With PET-MAD-S 1.6 (machine-learned potential), we obtain for As₃SbSn₂Zn₂ (C2) a bulk modulus K of 55 GPa. With MACE-MPA-0 (machine-learned potential), we obtain for AlLa₂ (P4/mmm) a bulk modulus K of 41 GPa. Calculations on CSn₃ (P3̄m1) with DFT (LDA) yield a ΔEf of 0.55 eV per atom. With MN15-L, we obtain for AcNaSe₂Sr₂Te₂ (P2/m) (+2% strain applied along the [010] axis) a computed E_gap of 1.48 eV. Calculations on 2H-CuO₂Y (P6₃/mmc) with TM yield a cell volume per atom of 15.3 Å^3/atom. Calculations on LaMnSbO6 (P312) (-1% biaxial strain in the (10-10) plane) with DFT (LDA) yield a magnetization M of 0.33 μ_B/atom. With r2SCAN+D3(BJ)-ATM, we obtain for GaInMg₄N₈Nb₂ (Pm) a mean high-frequency relative permittivity of 5.396 and a n∞ (orientational average) of 2.323. With PET-MAD-S 1.6 (machine-learned potential), we obtain for BiCsF₆Na₂ (R3) an elastic modulus C44 of 13.63 GPa, a Poisson's ratio νH in the Hill approximation of 0.316, a longitudinal sound velocity vl (polycrystalline) of 3.176 km/s, a S-wave velocity of the polycrystalline material of 1.646 km/s and a Debye temperature from elastic constants of 212.8 K. Calculations on Au₂Si₂Y (I4/mmm) (sheared by +2.25% between the [110] and [001] axes) with DFT-r2SCAN yield a mean nearest-neighbor separation of 2.566 Å, a shortest Y nearest-neighbour distance of 3.185 Å and a largest Y–ligand distance in the first coordination shell of 3.347 Å. With DFT-PBEsol, we obtain for Na2AuH5 (I4mm) (remark: without LO-TO splitting) a highest-frequency Γ mode without LO–TO splitting of 2015 cm⁻¹. Calculations on Cs3K3BrCl2I3 (Cm) with DFT-r2SCAN yield an ω_max(Γ) of the simulation cell of 119.1 cm⁻¹ and an enthalpy of mixing ΔH_mix from the R3m end members CsKBrI and CsKClI of 1.057 meV/atom. With HSE12+SOC, we obtain for BaGaSi (Pmmm) a computed E_gap of 0.00 eV. With PET-OMat-S (machine-learned potential), we obtain for Ge₂PdRhSr (I4̄m2) an elastic modulus C44 of 46.45 GPa, a Poisson's ratio νH in the Hill approximation of 0.323, a longitudinal sound velocity vl (polycrystalline) of 3.819 km/s, a S-wave velocity of the polycrystalline material of 1.954 km/s and a Debye temperature from elastic constants of 240.5 K. Calculations on RbTlSn2Cl6 (R3) with DFT-HSE06 yield an elastic modulus C13 of 2.41 GPa, an elastic modulus C33 of 3.94 GPa, an elastic modulus C44 of 2.55 GPa, a Poisson's ratio νH in the Hill approximation of 0.289, a longitudinal sound velocity vl (polycrystalline) of 1.476 km/s and a S-wave velocity of the polycrystalline material of 0.804 km/s. With DFT-r2SCAN, we obtain for Ag2ScBO4 (I-4) a cell volume per atom of 12.1 Å^3/atom. Calculations on Cu3AlNi2O6 (C2/m) with PET-OMat-S (machine-learned potential) yield a S-wave velocity of the polycrystalline material of 3.139 km/s and a Debye temperature from elastic constants of 473.8 K. With DFT-PBEsol, we obtain for SW (P6̄m2) a computed E_gap of 0.00 eV. With SevenNet-l3i5 (machine-learned potential), we obtain for K2NaOI (P4/mmm) a lowest q = 0 optical phonon frequency ν_opt (minus sign if imaginary) of 43.86 cm⁻¹. Calculations on AgCs₄Cu₃ (Pmm2) with HISS yield a cell volume per atom of 43.6 Å^3/atom. Calculations on CuSnTi₂ (P4/mmm) with SevenNet-l3i5 (machine-learned potential) yield a ΔEf of -0.25 eV per atom. With DFT-r2SCAN, we obtain for Al₃InPSb₃ (R3m) (-3% [112̄0] uniaxial strain, lateral dimensions fixed) a lowest q = 0 optical phonon frequency ν_opt (minus sign if imaginary) of 40.75 cm⁻¹. With DFT-PBEsol, we obtain for YAl2 (P6/mmm) (+2% biaxial strain in the (0001) plane) (remark: doubtful) a strain energy of 7.656 meV/atom. Calculations on CdGaNi₂ (P4/mmm) with WC yield an average DOS within approximately ±0.2 eV of the Fermi level of 0.542 states/eV per atom and an avg. Fermi velocity vF of 5.294 10⁵ m/s. Calculations on Ga₄InN₅ (Imm2) (in the InAl₄N₅ lattice) with DFT-HSE06 yield a computed E_gap of 2.62 eV. When Ga4InN5 (alloy, P63mc) is measured, the band gap is 2.66 eV (film, 45 nm, band-edge photoluminescence peak). With DFT-HSE06, we obtain for F₆K₃Zn (P1̄) (+3% (001) biaxial strain) a strain energy of 1.625 meV/atom and a ⟨σ∥⟩ (tension positive) of 0.365 GPa. Calculations on Ag2CdSiSe3Te (Cm) (+1.5% biaxial strain in the (100) plane) with DFT-HSE06 yield a computed E_gap of 1.15 eV. Calculations on CsCl-type HK (Pm3̄m) (+2.4% (001) biaxial strain, out-of-plane dimension fixed) with PBE0 yield a strain energy of 3.592 meV/atom and a ⟨σ∥⟩ (tension positive) of 1.175 GPa. With DFT-HSE06, we obtain for WRu3Co2 (P-6m2) (remark: doubtful) a cell volume per atom of 13.8 Å^3/atom. With DFT-PBEsol, we obtain for PtRuSc₂ (P4/mmm) a lowest q = 0 optical phonon frequency ν_opt (minus sign if imaginary) of 126.0 cm⁻¹. Calculations on BeTe₂Zn (Cm) with DFT (LDA) (remark: doubtful: it includes the strain energy of another functional's geometry) yield a ΔEf of -0.36 eV per atom. Calculations on SrSnHgO2Cl2 (Cm) with DFT-r2SCAN yield a lowest q = 0 optical phonon frequency ν_opt (minus sign if imaginary) of 67.95 cm⁻¹, a mean high-frequency relative permittivity of 4.173 and a n∞ (orientational average) of 2.043. Calculations on WIn2SbO8 (Cmmm) with TPSS yield an average DOS within approximately ±0.4 eV of the Fermi level of 0.117 states/eV per atom.